DFT results

With HISS+SOC, we obtain for the (001) TaIrO<sub>4</sub> surface (C2/m, #12) (12.7 Å film) a calculated band gap of 2.85 eV.
Calculations on the (11-20) surface of SnGe3S2Se2 (R3m) (9.8 Å film) with LDA yield an electron affinity of 4.17 eV.
With r2SCAN+D3(BJ), we obtain for ZrNi<sub>2</sub>Te<sub>3</sub> (P2<sub>1</sub>/m, #11) a formation energy of -0.60 eV/atom.
With vdW-DF-C09, we obtain for Sc6Si2GeBr6 (C2/m) (remark: doubtful: it includes the strain energy of another functional's geometry) an energy of mixing from Sc2GeBr2 and Sc2SiBr2 in the R-3m structure of 0.303 meV/atom.
With GGA-PBEsol, we obtain for a Si substitutional on Al (Si<sub>Al</sub>) in BaCuZnAl (R3m, #160) (1 in 8) a substitution energy of -0.11 eV.
Calculations on SnSiGeSe<sub>6</sub> (C2, #5) with PET-MAD-S 1.6+D3(BJ) (machine-learned potential) yield a shear modulus (Hill average) of 14.95 GPa, a Young's modulus (Hill average) of 37.25 GPa, a highest zone-centre vibration of the computed cell of 452.4 cm⁻¹, an energy of mixing from SnGe2Se6 and SnSi2Se6 in the C2/c structure of -1.124 meV/atom, a Poisson's ratio (Hill average) of 0.245 and a longitudinal speed of sound in a polycrystal of 3.080 km/s.
With optPBE-vdW, we obtain for the (10-10) YNiSn surface (P-62m, #189) (18.7 Å film) a density of states within about 0.2 eV of the Fermi level of 0.581 states/eV per atom.
With LDA, we obtain for CaBSi (P-6m2, #187) a calculated band gap of 0.00 eV.
Calculations on the (11-20) surface of La6RhCo2 (P-31m) (13.9 Å film) with r2SCAN+rVV10 yield a work function of 2.67 eV.
Calculations on trivanadium tetrasulfide (C2/m, #12) with GGA-PBEsol yield a volume of 14.7 Å³/atom. Measurements on it find a volume of 15.62 Å³/atom (diffraction).
With r²SCAN, we obtain for CoPtNi<sub>2</sub>Si<sub>2</sub> (P4mm, #99) a volume of 11.9 Å³/atom.
Calculations on the (101) U<sub>2</sub>N<sub>2</sub>Te surface (I4/mmm, #139) (11.0 Å film) with BLYP yield a calculated band gap of 0.00 eV.
Calculations on a Cd substitutional on Nb (Cd<sub>Nb</sub>) in WC-type niobium nitride (1 in 18) with OFR2 yield a density of states within about 0.4 eV of the Fermi level of 0.221 states/eV per atom.
With r²SCAN, we obtain for the (11-20) ordered CdS<sub>0.5</sub>Te<sub>0.5</sub> surface (R3m, #160) (8.7 Å film) an ionization energy of 5.80 eV.
Calculations on the (001) Zr<sub>4</sub>CuSe<sub>4</sub>S<sub>4</sub> surface (F-43m, #216) (5.2 Å film) with GGA-PBEsol yield a work function of 4.20 eV.
Calculations on the (110) Ir<sub>2</sub>ZnAl surface (Fm-3m, #225) (10.6 Å film) with HISS+SOC yield a work function of 4.94 eV.
With HSE06, we obtain for the neutral Te vacancy (V<sub>Te</sub>) (site 2 of 4) in TiMo<sub>3</sub>Te<sub>8</sub> (Pmm2, #25) (24-atom cell) a density of states within about 0.4 eV of the Fermi level of 0.303 states/eV per atom.
With r2SCAN+rVV10, we obtain for a freestanding sheet of ordered W<sub>0.4</sub>Mo<sub>0.6</sub>S<sub>2</sub> (Cm, #8) (1 layer) a formation energy of -0.97 eV/atom.
With r²SCAN, we obtain for a neutral As vacancy (6-fold site) in Ca2CdAs2 (Cmc21) (30-atom cell, from the pure elements) (remark: doubtful) a formation energy of 2.81 eV.
Calculations on the (11-20) AgCuAl<sub>4</sub> surface (P3m1, #156) (7.1 Å film) with r²SCAN yield a surface energy of 1.09 J/m2.
With HSE06, we obtain for the (010) surface of GaAl4PAs4 (Imm2) (10.0 Å film) an electron affinity of 4.27 eV.
Calculations on a Cu substitutional on Ni (Cu<sub>Ni</sub>) in CaNi<sub>2</sub>O<sub>5</sub> (Cmcm, #63) (25% Cu) with r²SCAN (remark: not the ground state) yield a lattice constant a of 3.819 Å, a lattice constant b of 12.02 Å, a lattice constant c of 10.55 Å, a mean distance from the doped site to its 5 nearest neighbours of 1.992 Å and a change in volume per atom of 3.084 %.
Calculations on the (010) surface of AuAsTe (Cm) (4.0 Å film) with GGA-PBEsol yield a calculated band gap of 0.00 eV.
With r²SCAN, we obtain for Co substituting for Fe in Nb6FeSn (Pm-3) (1 in 4) a density of states within about 0.4 eV of the Fermi level of 0.933 states/eV per atom, a spin polarisation near the Fermi level of 19.40 % and a largest spin moment on one atom of 2.697 μB.
Calculations on MoRu<sub>6</sub>Al<sub>5</sub> (Immm, #71) with HSE06 yield a density of states within about 0.4 eV of the Fermi level of 0.307 states/eV per atom.
With GLLB-SC, we obtain for Sr2AsBr (I4_1/amd, no. 141) a mean electron effective mass of 0.44 m_e.
With MACE-MPA-0 (machine-learned potential), we obtain for La<sub>2</sub>Fe<sub>3</sub>CoAs<sub>2</sub>N<sub>2</sub> (Cm, #8) a formation energy of -0.74 eV/atom.
Calculations on LiSrBi (Pnma, #62) with r2SCAN+D3(BJ) yield a calculated widest gap near the Fermi level of 0.922 eV and a calculated gap between filled and empty levels of 0.922 eV.
Calculations on the (10-11) Mo<sub>2</sub>Ru<sub>5</sub> surface (R-3m, #166) (9.3 Å film) with r2SCAN+D3(BJ)-ATM+SOC yield a density of states within about 0.2 eV of the Fermi level of 1.213 states/eV per atom.
With GGA-PBEsol, we obtain for HfTi<sub>7</sub>Al<sub>2</sub>N<sub>6</sub> (P3m1, #156) a bulk modulus of 210 GPa.
With optB86b-vdW, we obtain for a Si substitutional on Al (Si<sub>Al</sub>) (next to 2 As and 2 P) in InAl<sub>3</sub>P<sub>2</sub>As<sub>2</sub> (P-4m2, #115) (1 in 12) (remark: doubtful) a net spin moment of the cell of 0.357 μB and a largest spin moment on one atom of 0.039 μB.
With GGA-PBEsol, we obtain for the (100) surface of TiCo8 (I4/mmm) (11.2 Å film) a work function of 4.56 eV.